Computed values

1. cubic Ta3Se in Pm-3n: DFT (LDA) density of states within about 0.2 eV of the Fermi energy 0.518 states/eV per atom
2. monoclinic GaNaSe2S in Cm: PET-OMAD-S (machine-learned potential) lowest zone-center optical phonon frequency (negative if imaginary) -202.9 cm-1
3. CsRbCd2P2 in P-3m1, on the lattice of CsKCd2P2: DFT-PBEsol calculated bandgap 0.40 eV
4. cubic SnSrF6 in Fm-3m: DFT-PBEsol atomic volume 20.9 Å^3/atom
5. tetragonal PbLi2GeS4 in I-42m: DFT (r2SCAN) calculated bandgap 2.63 eV [experiment: optical gap = 2.41 eV (reported as an indirect gap, at an unstated temperature)]
6. KRbMg2As2 in P4mm: DFT (r2SCAN) crystallographic density Dx 3.216 g/cm3, mean distance to the closest neighbouring atom 2.980 Å, length of lattice vector a 4.573 Å, lattice constant c 7.975 Å, mean distance between the rubidium site and the 9 closest atoms 3.615 Å
7. rhombohedral HgCd4Se5 in R3m, pressure: 8 GPa: DFT (r2SCAN) calculated lowest direct bandgap 0.706 eV
8. cubic CdScLaZn in F-43m: DFT (r2SCAN) density of states within about 0.2 eV of the Fermi energy 1.131 states/eV per atom, Fermi-surface average of vF 2.790 10⁵ m/s
9. tetragonal Zn2Hg2CdSe5 in I-4m2, +1% isotropic strain within the (001) plane: DFT (r2SCAN) lowest zone-center optical phonon frequency (negative if imaginary) 21.00 cm-1
10. tetragonal GaAgMg2S4 in I-42m: DFT (r2SCAN) lowest zone-center optical phonon frequency (negative if imaginary) 60.87 cm-1, mean electronic dielectric constant ε∞ 4.767, zero-frequency electronic refractive index (directional average) 2.183, birefringence n∥ − n⊥ relative to the optic axis -0.063
11. MnInSi in Pmmm: DFT-PBEsol density of states within about 0.4 eV of the Fermi energy 0.733 states/eV per atom, maximum zone-centre phonon frequency ω_max of the modelled cell 309.8 cm-1, maximum local spin moment 1.380 μ_B
12. rhombohedral VNaCl6 in R-3: DFT (LDA) (remark: doubtful: it relaxed to a cell whose proportions differ from the given one's by over 8%) electron band mass 1.46 mₑ
13. tetragonal GaAgAu2 in P4/mmm, with the lattice vectors of Pd2AgGa: DFT (r2SCAN) density of states within about 0.2 eV of the Fermi energy 0.246 states/eV per atom, Fermi-surface average of vF 11.19 10⁵ m/s, isotropically averaged Drude plasma energy 8.900 eV, in-plane Drude plasma frequency 9.056 eV, c-axis unscreened plasma energy 8.578 eV, orientation-averaged ρλ product 8.627 10⁻¹⁶ Ω m²
14. MgAgZn4Al6 in C2/m: PET-OMAD-S (machine-learned potential) (remark: doubtful) ΔH_mix relative to MgZn2Al3 (Cmmm) and AgZn2Al3 (Cmmm) 7.132 meV/atom
15. Cs2CoCl4F2 in I4/mmm: DFT-PBEsol magnetic moment 0.11 μB/atom
16. orthorhombic SnPbCdSe2Te in Imm2: DFT (r2SCAN) crystallographic density Dx 7.040 g/cm3, mean distance to the closest neighbouring atom 2.911 Å, average distance between Pb and its 6 nearest neighbours 3.126 Å, average distance between Cd and its 6 nearest neighbours 2.984 Å